First-principles data

We ran DFT-r2SCAN on Ca<sub>2</sub>Al<sub>2</sub>SiO<sub>8</sub>H<sub>2</sub> (I-42m) and found that its average volume per atom is 11.4 A^3/atom.
When Fr2RaSrBi2 (P-4m2) is calculated with r2SCAN+rVV10, the average volume per atom is 53.9 A^3/atom.
We ran r2SCAN+rVV10 on Ge4Se3S (P-1) and found that its average volume per atom is 23.0 A^3/atom.
When Al2TiS4 (R3m) is calculated with r2SCAN+rVV10, the average volume per atom is 18.1 A^3/atom.
When AgTe<sub>2</sub> (silver telluride) (Pa-3) is calculated with r2SCAN+rVV10, the average volume per atom is 28.1 A^3/atom.
We ran r2SCAN+rVV10 on Pt<sub>2</sub>SnVSe<sub>6</sub> (platinum tin vanadium selenide) (P2<sub>1</sub>/m) and found that its average volume per atom is 21.7 A^3/atom.
When Fe<sub>2</sub>Zn<sub>3</sub>SiS<sub>8</sub> (Pc) is calculated with DFT-r2SCAN, the average volume per atom is 20.5 A^3/atom.
When Ti2V4Mo3C9 (P-6m2) is calculated with DFT-r2SCAN, the average volume per atom is 9.7 A^3/atom.
We ran DFT-r2SCAN on ZrCu<sub>2</sub>GeO<sub>6</sub> (I4/mmm) and found that its average volume per atom is 12.3 A^3/atom.
When Zn<sub>3</sub>InGaN<sub>4</sub> (zinc indium gallium nitride) (P1) is calculated with DFT-r2SCAN, the average volume per atom is 13.2 A^3/atom.
When LiFeS<sub>2</sub> (lithium iron sulfide) (R3m) is calculated with DFT-r2SCAN, the average volume per atom is 19.8 A^3/atom.
When Sc<sub>2</sub>SiTe<sub>5</sub> (P-1) is calculated with r2SCAN+rVV10, the average volume per atom is 30.4 A^3/atom.
When Sc<sub>2</sub>WO<sub>5</sub> (scandium tungsten oxide) (Pnnm) is calculated with DFT-r2SCAN, the average volume per atom is 12.7 A^3/atom.
When intermetallic TiPd<sub>2</sub>Zn (Fm-3m) is calculated with DFT-PBEsol, the average volume per atom is 14.4 A^3/atom.
We ran DFT-r2SCAN on RhPS (Pca2<sub>1</sub>) and found that its average volume per atom is 15.2 A^3/atom.
When HfAg<sub>2</sub>SiO<sub>5</sub> (P2<sub>1</sub>/c) is calculated with r2SCAN+rVV10, the average volume per atom is 12.5 A^3/atom.
When Ge<sub>2</sub>Si<sub>3</sub>Se<sub>5</sub> (C222) is calculated with r2SCAN+rVV10, the average volume per atom is 26.0 A^3/atom.
When TeSO (P1) is calculated with r2SCAN+rVV10, the average volume per atom is 22.4 A^3/atom.
We ran DFT-r2SCAN on berlinite (AlPO4) (P3121) and found that its average volume per atom is 12.9 A^3/atom. Measurements on it find a volume of 12.86 Å³/atom (diffraction).
When AuAgCF<sub>6</sub> (P-1) is calculated with r2SCAN+rVV10, the average volume per atom is 13.7 A^3/atom.
We ran r2SCAN+U+rVV10 on InCrBr<sub>7</sub> (indium chromium bromide) (P-1) and found that its average volume per atom is 29.6 A^3/atom.
We ran r2SCAN+U on Cr<sub>2</sub>GeO<sub>5</sub> (Pmmn) and found that its average volume per atom is 10.8 A^3/atom.
When intermetallic NbRuSn (F-43m) is calculated with DFT-r2SCAN, the average volume per atom is 19.8 A^3/atom.
When AlMoO<sub>7</sub>P (P2<sub>1</sub>/c) is calculated with r2SCAN+rVV10, the average volume per atom is 13.0 A^3/atom.